Simulation summary

1. ZrTa₂WC₄ in Cmmm, No. 65, +1% (010) biaxial strain: DFT-PBE lattice constant a 6.424 Å, lattice constant b 8.962 Å, lattice constant c 3.213 Å, density 12.30 g/cm³, mean distance to the nearest neighbour 2.226 Å, shortest distance from C to its first shell of neighbours 2.197 Å
2. Ruddlesden–Popper Li₂SrNb₂O₇ in I4/mmm, No. 139: DFT-PBE lattice constant a 3.978 Å, lattice constant c 18.32 Å, density 4.573 g/cm³, mean distance to the nearest neighbour 2.045 Å, shortest distance from Li to its first shell of neighbours 2.074 Å, longest distance from Li to its first shell of neighbours 2.074 Å [experimental value: a = 3.958, c = 18.011 Å (diffraction)]
3. Ga4As3Sb in Amm2: GFN1-xTB (tight binding) volume 25 Å³/atom
4. TaWMoAs₃ in P3m1, No. 156: DFT-PBEsol resistivity times mean free path, ρλ (along c) 11.07 10⁻¹⁶ Ω m²
5. ScYAl₂O₆ in P3̄m1, No. 164, -1% (0001) biaxial strain: DFT-PBE lattice constant a 3.325 Å, lattice constant c 11.68 Å, density 4.212 g/cm³, mean distance to the nearest neighbour 1.938 Å, shortest distance from O to its first shell of neighbours 1.856 Å, longest distance from O to its first shell of neighbours 1.920 Å
6. SnSi₃ in P3m1, No. 156, +3.6% [11̄00] uniaxial strain, lateral dimensions fixed: DFT-PBEsol lowest optical phonon at the zone centre (negative if imaginary) 66.18 cm⁻¹
7. hcp gold in P6₃/mmc, No. 194: PBEsol+D3(BJ) volume 16 Å³/atom [experimental value: volume = 17.77 Å³/atom (diffraction)]
8. HfMoCN in P3m1, No. 156: MACE-MPA-0 (machine-learned potential) (remark: doubtful: it relaxed to a cell whose proportions differ from the given one's by over 8%) bulk modulus 247 GPa
9. TaNbS₄ in P3̄m1, No. 164, +2.4% axial strain in the [11̄00] direction: PBE+D3(BJ) lattice constant a 3.381 Å, lattice constant c 22.92 Å, density 5.970 g/cm³, mean distance to the nearest neighbour 2.469 Å, shortest distance from Nb to its first shell of neighbours 2.469 Å, longest distance from Nb to its first shell of neighbours 2.480 Å
10. TaNbCo₄ in P6̄m2, No. 187, +1% (0001) biaxial strain: PET-OMat-S (machine-learned potential) volume 13 Å³/atom
11. TiSe₂O₆ in P2₁/c, No. 14, +0.8% (001) biaxial strain: DFT-PBEsol volume 14 Å³/atom [experimental value: unstrained TiSe2O6 (P21/c): volume = 13.75 Å³/atom (diffraction)]
12. Bi₈Se₃S in P3m1, No. 156: DFT-r2SCAN density of states within about 0.4 eV of the Fermi level 0.427 states/eV per atom
13. GaBCO, freestanding sheet: DFT-PBEsol calculated smallest direct gap 1.347 eV
14. BaCuB₂O₅ in C2, No. 5, +1.5% (001) biaxial strain: DFT-PBE (remark: doubtful) calculated band gap 0.7 eV
15. Ni₂GaAs in Pmn2₁, No. 31: DFT (LDA) formation energy -0.4 eV/atom
16. Ca₃VCAs₂ in P6̄m2, No. 187: DFT-PBEsol magnetic moment 0.3 μB/atom